InAgAsCl in P3m1, (0001) biaxial strain, ε = -1% / PET-MAD-S 1.6 (machine-learned potential) / average volume per atom: 27.7 Å^3/atom
Li2Co2Ge2O7 in Ama2 / PBE+U / magnetization M: 0.00 μB/atom
SnSi₃C₄ in P-43m / PET-MAD-S 1.6 (machine-learned potential) / ΔEf: 0.03 eV per atom
diamond-cubic Ge, under 1.5 GPa / GFN1-xTB (tight binding) / average volume per atom: 23.9 Å^3/atom; vs experiment: Ge (Fd-3m) at ambient pressure: volume = 22.64 Å³/atom (298 K, diffraction)
MnCd₃Te₄ in Pmm2, (001) biaxial strain, ε∥ = +4.5%, ε⊥ = 0 / r²SCAN / magnetization M: 0.00 μB/atom
hcp Al / PBE / incompressibility: 75 GPa; vs experiment: Al (Fm-3m): bulk modulus = 70 GPa
Ni₂CoPtSi₄ in Pm, constrained to the PtPdNi₂Si₄ lattice / revPBE / theoretical E_gap: 0.00 eV
Co₆LiP₄ in P-6m2 / PBEsol / average volume per atom: 11.0 Å^3/atom